DFT results

[DFT-LDA] MnZnSSe [Cm]: total magnetic moment per atom = 0.0 Bohr magnetons per atom
[SevenNet-0 (machine-learned potential)] W5Mo2 [Fmmm], under biaxial strain of +0.75% in the (100) plane: strain energy = 1.469 meV/atom, mean biaxial stress (tension positive) = 1.857 GPa
[DFT (PBEsol)] MoCuCo2 [P4/mmm], constrained to the TaCuCo2 lattice: mean nearest-neighbor separation = 2.521 Å, ⟨d⟩ from the Mo site to its 12 NNs = 2.573 Å
[PET-MAD-S 1.6 (machine-learned potential)] Al2Cu [P4/mmm]: total energy with respect to the C2/m structure = 39.81 meV/atom
[PET-OMat-S (machine-learned potential)] In5GaTe2Se4, 2D slab, biaxially strained in plane by -1.5%: strain energy = 3.248 meV/atom, average in-plane stress σ_2D (+ tensile, − compressive) = -0.956 N/m
[DFT (PBEsol)] MgSiN2 [P3m1]: crystallographic density D_x = 3.075 g/cc, mean nearest-neighbor separation = 1.783 Å, lattice constant a = 3.084 Å, lattice constant c = 5.272 Å, mean first-shell distance at the Si site = 1.640 Å [measured: MgSiN2 (Pna21): density = 3140 kg/m³, or 3.14 g/cm³ (ceramic, 300 K)]
[HSE06 hybrid DFT] SnGeTi2O8 [Pmmm], +0.8% uniaxial strain parallel to [001]: calculated smallest direct gap = 3.048 eV
[PET-OMat-S (machine-learned potential)] nickel monoantimonide [Fm-3m]: E_f = 0.0 eV atom⁻¹ [measured: NiSb (P63/mmc): formation enthalpy = -0.434 eV/atom (298 K)]
[DFT (PBEsol)] ordered Sc0.75In0.25N [I4/mmm], under biaxial strain of +1% in the (001) plane: calculated smallest direct gap = 0.629 eV
[r2SCAN meta-GGA] Al4HfTiO10 [Amm2], under biaxial strain of -1.2% in the (001) plane: V/N = 10 A^3/atom
[DFT (PBEsol)] MoReSe3S, 2D slab: lattice constant a = 6.320 Å, lattice parameter b = 11.15 Å, mean nearest-neighbor separation = 2.455 Å, vertical height h between the lowest and highest atoms = 3.599 Å, min. Se–1NN distance = 2.490 Å, maximum distance from Se to its first-shell neighbors = 2.574 Å
[DFT (PBE)] CoMnFeS4 [Imma] (remark: not the ground state): E_f = -0.4 eV atom⁻¹
[DFT (PBEsol)] Ga7AlP2As6 [R3]: V/N = 20 A^3/atom
[SevenNet-l3i5 (machine-learned potential)] ordered Ga0.5Al0.5N [P3m1], (0001) in-plane biaxial strain of +1%, no out-of-plane cell relaxation: strain energy = 3.134 meV/atom, mean biaxial stress (tension positive) = 4.409 GPa
[GFN1-xTB (tight binding)] W2Mo2S7Se [P3m1], under an applied pressure of 1 GPa (remark: doubtful: it relaxed to a cell whose proportions differ from the given one's by over 8%): calculated E_gap = 0.7 eV
[DFT-LDA] InCuGa2O4 [P-6m2]: V/N = 11 A^3/atom
[PET-OMAD-S (machine-learned potential)] SrAgSF [P4/nmm], -2.4% uniaxial strain parallel to [001]: strain energy = 1.562 meV/atom, axial stress under uniaxial loading (tensile positive) = -1.152 GPa
[PET-OMat-S (machine-learned potential)] Pb3Ge8C [Pm]: E_f = 0.3 eV atom⁻¹
[rev-vdW-DF2] ordered Mg0.5Zn0.5Cl2 [P-4m2]: E_f = -1.6 eV atom⁻¹
[DFT (PBEsol)] β-digallium triselenide: lattice constant a = 6.664 Å, lattice parameter b = 11.66 Å, lattice constant c = 6.653 Å, crystallographic density D_x = 5.109 g/cc, mean nearest-neighbor separation = 2.400 Å, β (conventional cell) = 108.9 degrees [measured: a = 6.661, b = 11.652, c = 6.649 Å (X-ray powder diffraction, on the paper's own axes)]
[MACE-MPA-0+D3(BJ) (machine-learned potential)] Td-tantalum iridium tetratelluride, (001) in-plane biaxial strain of +2%, no out-of-plane cell relaxation: strain energy = 10.28 meV/atom, mean biaxial stress (tension positive) = 3.062 GPa
[GFN1-xTB (tight binding)] zinc-blende gallium(III) phosphide [F-43m]: bulk modulus B = 68 GPa [measured: bulk modulus = 88.7 GPa]
[DFT (PBEsol)] Ga2Al2AsSb3 [R3m], -1.5% uniaxial strain parallel to [0001]: lowest ω_opt(Γ) (< 0 if imaginary) = 35.85 1/cm
[DFT-LDA] rock-salt tin antimonide [Fm-3m]: V/N = 27 A^3/atom [measured: volume = 28.79 Å³/atom (diffraction)]